Calculated properties

RuMnTa2 (P4/mmm, No. 123); RPA@PBEsol (remark: doubtful: it includes the strain energy of another functional's geometry); formation energy: -0.3 eV/atom
Cd4S3 (R-3m, No. 166); DFT (PBEsol); formation energy: -0.4 eV/atom
MoClI3 (P63mc); r2SCAN meta-GGA (remark: doubtful: it includes the strain energy of another functional's geometry); formation energy: -0.6 eV/atom
V2PbO6 (P-31m, No. 162); TM; formation energy: -2.1 eV/atom [experiment: V2PbO6 (Pnma): formation enthalpy -1842 kJ/mol (room-temperature solution calorimetry)]